CSiO$_{4}$ (F$\bar{4}$3m)
functional: AM05
volume per atom: 13.6 Å^3/atom

Mg2ScNbO6 (P4/mmm)
functional: r²SCAN
heat of formation: -2.67 eV per atom

pyrite-type PdS2 (Pa-3)
functional: PW91
N(E) within ~0.4 eV of E$_{F}$: 0.572 states/eV per atom

GaS (P6$_{3}$mc), +1.12% shear, axes [1$\bar{1}$00] and [11$\bar{2}$0]
functional: PBE+D3(BJ)
remark: without LO-TO splitting
ω$_{max}$(Γ): 358 cm^-1
observed: unstrained GaS (layered hexagonal, P63/mmc): highest zone-centre phonon 359 cm⁻¹ (Raman spectroscopy)

Al2TaNbO8 (Pnc2)
functional: LDA
remark: doubtful
m$_{e}$*: 0.96 m_0

InGaAl₅As₇ (indium gallium aluminum arsenide) (Cm, no. 8), +1% [010] uniaxial strain
functional: PET-OMat-S (machine-learned potential)
volume per atom: 24.5 Å^3/atom

Cd$_{7}$S$_{5}$Se$_{2}$ (R3m)
functional: MACE-MPA-0 (machine-learned potential)
volume per atom: 27.4 Å^3/atom

ordered PbZr$_{0.5}$Ti$_{0.5}$O$_{3}$ (Pmm2), uniaxially strained by +1.5% along [100]
functional: optB86b-vdW
remark: doubtful
m$_{e}$*: 1.04 m_0

Hf$_{7}$Fe$_{3}$B$_{2}$C$_{6}$ (P6/mmm)
functional: GGA-PBE
a: 8.366 Å
unit cell dimension c: 3.389 Å

SrHfO3 (R3m), at 5 GPa
functional: GGA-PBEsol
volume per atom: 13.5 Å^3/atom

BiFeO$_{3}$ (R3m)
functional: GGA-PBE
magnetic moment per atom: 0.61 μ_B/atom
observed: BiFeO3 (perovskite): saturation moment per atom 0.01 μB (in a saturating field, 5 K, weak ferromagnetism of canted antiferromagnet, epitaxial film, SQUID magnetometry)

Be$_{2}$BVO$_{6}$ (R3)
functional: rev-vdW-DF2
remark: doubtful: it includes the strain energy of another functional's geometry
heat of formation: -2.50 eV per atom